First-principles data

| crystal | symmetry | system | theory | remark | result | expt. |
|---|---|---|---|---|---|---|
| HfMoPdTi | P4mm | (001)-plane biaxial strain: +3.6% | GAM | - | density of states within about 0.2 eV of the Fermi level 0.830 states/eV per atom; mean Fermi velocity 3.419 10⁵ m/s; energy relative to the unstrained cell 35.84 meV/atom; mean in-plane stress, positive in tension 9.186 GPa | - |
| CoTi | Pm3̄m | - | DFT (LDA) | - | density of states within about 0.2 eV of the Fermi level 1.191 states/eV per atom; mean Fermi velocity 3.215 10⁵ m/s; spin polarisation near the Fermi level 6.78 %; largest spin moment on one atom 0.700 μB | - |
| Hf2Ni2Au | P4/mbm | -1% biaxial strain in the (100) plane | DFT-PBEsol | - | density of states within about 0.2 eV of the Fermi level 0.525 states/eV per atom; energy relative to the unstrained cell 2.725 meV/atom; mean in-plane stress, positive in tension -2.943 GPa | - |
| Cu₂Ge | P4/nmm | - | DFT (LDA) | - | density of states within about 0.2 eV of the Fermi level 0.326 states/eV per atom; energy relative to the Fm-3m structure -117.7 meV/atom | - |
| Co₂Ni₃Ru | P3m1 | - | DFT-r2SCAN | - | density of states within about 0.2 eV of the Fermi level 1.168 states/eV per atom; spin polarisation near the Fermi level -45.11 %; largest spin moment on one atom 1.924 μB | - |
| CeCoNiSb₂ | P4/nmm | in the CeCoNiAs₂ lattice | DFT-r2SCAN | - | density of states within about 0.2 eV of the Fermi level 0.532 states/eV per atom | - |
| Nb₅Te₂ | I4/mmm | - | rev-vdW-DF2 | - | density of states within about 0.2 eV of the Fermi level 0.873 states/eV per atom | - |
| Sn5C3Ge2 | P3m1 | +1.12% shear strain between [1-100] and [11-20] | WC | doubtful | density of states within about 0.2 eV of the Fermi level 0.172 states/eV per atom | - |
| PSiTe₂Ti₂ | P4̄m2 | - | rVV10 | - | density of states within about 0.2 eV of the Fermi level 0.355 states/eV per atom | - |
| RhNi7 | Fm-3m | -0.8% biaxial strain in the (001) plane | v2-sregTM | - | density of states within about 0.2 eV of the Fermi level 1.326 states/eV per atom; spin polarisation near the Fermi level -67.99 %; largest spin moment on one atom 0.815 μB | - |
| V3PdCu | I4mm | - | SCAN | - | density of states within about 0.2 eV of the Fermi level 0.808 states/eV per atom | - |
| Fe3N | P-6m2 | - | PBEsol+SOC | - | density of states within about 0.2 eV of the Fermi level 1.218 states/eV per atom; largest spin moment on one atom 2.079 μB; largest orbital moment on one atom, in size 0.062 μB | Fe3N (P6322): ordered moment 2 μB (powder, for Fe, SQUID magnetometry) |
| C₂Hf₃NbSi₂ | P3m1 | uniaxial strain ε = +3% along [11̄00] | DFT-PBEsol | - | density of states within about 0.2 eV of the Fermi level 0.428 states/eV per atom; energy relative to the unstrained cell 6.581 meV/atom; uniaxial stress, positive in tension 5.409 GPa | - |
| Cu3Ag2Sn | Amm2 | - | DFT-PBEsol | - | density of states within about 0.2 eV of the Fermi level 0.294 states/eV per atom | - |
| ordered Hf₀.₅Ti₀.₅Zr₂Si₂ | P4/m | - | HISS | - | density of states within about 0.2 eV of the Fermi level 0.534 states/eV per atom | - |
| CW | I4₁/amd | in the WB lattice | BEEF-vdW | - | density of states within about 0.2 eV of the Fermi level 0.427 states/eV per atom | - |
| Cu₄KS₃ | P4/mmm | (001)-plane biaxial strain: -2% | DFT-PBEsol | - | density of states within about 0.2 eV of the Fermi level 0.423 states/eV per atom; energy relative to the unstrained cell 3.008 meV/atom; mean in-plane stress, positive in tension -1.542 GPa | - |
| AuIrMnV | Pmmm | - | DFT (LDA) | doubtful | density of states within about 0.2 eV of the Fermi level 0.629 states/eV per atom; mean Fermi velocity 3.230 10⁵ m/s; spin polarisation near the Fermi level -35.35 %; shear modulus (Hill average) 139.1 GPa; Young's modulus (Hill average) 349.8 GPa; largest spin moment on one atom 2.630 μB | - |
| Cr₅Ta₄V | P4/mmm | - | DFT-HSE06 | - | density of states within about 0.2 eV of the Fermi level 0.824 states/eV per atom | - |
| C₃PTa₄ | R3̄m | - | DFT (LDA) | - | density of states within about 0.2 eV of the Fermi level 0.378 states/eV per atom | - |
| OSc₂Ti | P6₃/mmc | (0001)-plane biaxial strain: +2% | DFT-PBEsol | - | density of states within about 0.2 eV of the Fermi level 0.861 states/eV per atom; energy relative to the unstrained cell 9.406 meV/atom; mean in-plane stress, positive in tension 4.902 GPa | - |
| YHf4Ni5 | P4/mmm | - | DFT-PBEsol | - | density of states within about 0.2 eV of the Fermi level 0.846 states/eV per atom | - |
| Nb5CoZn4 | P4/mmm | - | r2SCAN+rVV10 | - | density of states within about 0.2 eV of the Fermi level 0.600 states/eV per atom; spin polarisation near the Fermi level -6.89 %; largest spin moment on one atom 1.455 μB | - |
| P₂SiZr₆ | P6̄2m | - | BEEF-vdW | - | density of states within about 0.2 eV of the Fermi level 0.339 states/eV per atom | - |